rhodochrosite (manganese carbonate) in R-3c, rhombohedral
functional: DFT-PBE
cell parameter a: 4.800 Å
c-axis length: 15.80 Å
mass per unit volume: 3.633 g cm⁻³
average nearest-neighbor distance ⟨d_NN⟩: 1.478 Å
measured: a = 4.777, c = 15.664 Å (rhodochrosite), density = 3.7 g/cm³ (rhombohedral, single crystal)

LiNbO3-type lithium tantalate, under biaxial strain of -1.5% in the (0001) plane
functional: DFT-PBEsol
cell parameter a: 5.067 Å
c-axis length: 13.91 Å
mass per unit volume: 7.597 g cm⁻³
average nearest-neighbor distance ⟨d_NN⟩: 1.933 Å
shortest Li nearest-neighbour distance: 1.999 Å
longest Li bond length in the first coordination shell: 2.256 Å
measured: unstrained LiTaO3 (3m, R3c): density = 7.45 g/cm³ (single crystal); unstrained LiTaO3 (hexagonal, R3c): a = 5.15, c = 13.77 Å (single crystal)

Mo4SSe6Te in Pm
functional: PBE+D3(BJ)
cell parameter a: 5.689 Å
cell parameter along the b axis: 3.289 Å
c-axis length: 12.82 Å
mass per unit volume: 7.043 g cm⁻³
average nearest-neighbor distance ⟨d_NN⟩: 2.511 Å
conventional unit cell angle β: 90.02 °

PdPtGeSi in Pm, monoclinic, under biaxial strain of +2% in the (001) plane
functional: DFT-PBEsol
cell parameter a: 5.756 Å
cell parameter along the b axis: 3.665 Å
c-axis length: 5.953 Å
mass per unit volume: 10.64 g cm⁻³
average nearest-neighbor distance ⟨d_NN⟩: 2.455 Å
shortest Pt nearest-neighbour distance: 2.426 Å

monoclinic AlNbO4 in C2/m
functional: DFT-PBEsol
cell parameter a: 12.15 Å
cell parameter along the b axis: 3.765 Å
c-axis length: 6.471 Å
mass per unit volume: 4.333 g cm⁻³
average nearest-neighbor distance ⟨d_NN⟩: 1.861 Å
conventional unit cell angle β: 107.8 °
measured: a = 12.156, b = 3.735, c = 6.489 Å (X-ray powder diffraction, on the paper's own axes)

ordered Ge0.375Si0.625 in Cm, monoclinic, +2% [100] uniaxial strain
functional: DFT-PBEsol
cell parameter a: 13.18 Å
cell parameter along the b axis: 3.893 Å
c-axis length: 6.723 Å
mass per unit volume: 3.507 g cm⁻³
average nearest-neighbor distance ⟨d_NN⟩: 2.373 Å
shortest Si nearest-neighbour distance: 2.348 Å

Ni6GaBi in Pmm2, orthorhombic
functional: DFT-PBE
cell parameter a: 4.228 Å
cell parameter along the b axis: 5.353 Å
c-axis length: 4.507 Å
mass per unit volume: 10.27 g cm⁻³
average nearest-neighbor distance ⟨d_NN⟩: 2.537 Å
shortest Ni nearest-neighbour distance: 2.483 Å

Th2As2SeS in P21/m, at 3 GPa
functional: DFT (r2SCAN)
cell parameter a: 8.104 Å
cell parameter along the b axis: 4.048 Å
c-axis length: 8.347 Å
mass per unit volume: 8.794 g cm⁻³
average nearest-neighbor distance ⟨d_NN⟩: 2.914 Å
mean distance between the arsenic site and the 8 closest atoms: 2.955 Å

fluorite-type PtGa2 in Fm-3m, cubic
functional: DFT (r2SCAN)
cell parameter a: 5.935 Å
mass per unit volume: 10.63 g cm⁻³
average nearest-neighbor distance ⟨d_NN⟩: 2.570 Å
measured: a = 5.911 Å (fluorite)

Ta3NbTi2C6 in Pm, monoclinic, under biaxial strain of +0.75% in the (001) plane
functional: DFT-PBE
cell parameter a: 5.469 Å
cell parameter along the b axis: 3.164 Å
c-axis length: 7.645 Å
mass per unit volume: 10.09 g cm⁻³
average nearest-neighbor distance ⟨d_NN⟩: 2.202 Å
shortest Nb nearest-neighbour distance: 2.203 Å

FeTaP2I2 in P-6m2, hexagonal, under biaxial strain of -1.6% in the (0001) plane
functional: PBE+D3(BJ)
cell parameter a: 3.375 Å
c-axis length: 12.02 Å
mass per unit volume: 7.735 g cm⁻³
average nearest-neighbor distance ⟨d_NN⟩: 2.539 Å
shortest Fe nearest-neighbour distance: 2.265 Å
longest Fe bond length in the first coordination shell: 2.265 Å

AgCrHfS4 in P2/m, +0.8% uniaxial strain along [100]
functional: DFT-PBEsol
cell parameter a: 6.054 Å
cell parameter along the b axis: 3.533 Å
c-axis length: 6.333 Å
mass per unit volume: 5.722 g cm⁻³
average nearest-neighbor distance ⟨d_NN⟩: 2.459 Å
shortest Hf nearest-neighbour distance: 2.510 Å

Sr4HgCdGe2 in R-3m, rhombohedral
functional: DFT-PBEsol
cell parameter a: 5.460 Å
c-axis length: 26.76 Å
mass per unit volume: 5.830 g cm⁻³
average nearest-neighbor distance ⟨d_NN⟩: 3.332 Å
shortest Hg nearest-neighbour distance: 3.324 Å
longest Hg bond length in the first coordination shell: 3.336 Å

W2MoS6, sheet
functional: DFT-PBEsol
cell parameter a: 3.144 Å
cell parameter along the b axis: 16.34 Å
average nearest-neighbor distance ⟨d_NN⟩: 2.395 Å
thickness t measured between outermost atomic centres: 3.133 Å

pyrochlore lutetium titanate in Fd-3m, cubic
functional: DFT-PBEsol
cell parameter a: 9.977 Å
mass per unit volume: 7.459 g cm⁻³
average nearest-neighbor distance ⟨d_NN⟩: 2.005 Å
measured: a = 10.019 Å (cubic pyrochlore), density = 7290 kg/m³, or 7.29 g/cm³

Rb2K2V5O12 in P-3m1, trigonal
functional: PBE+U
cell parameter a: 5.607 Å
c-axis length: 9.931 Å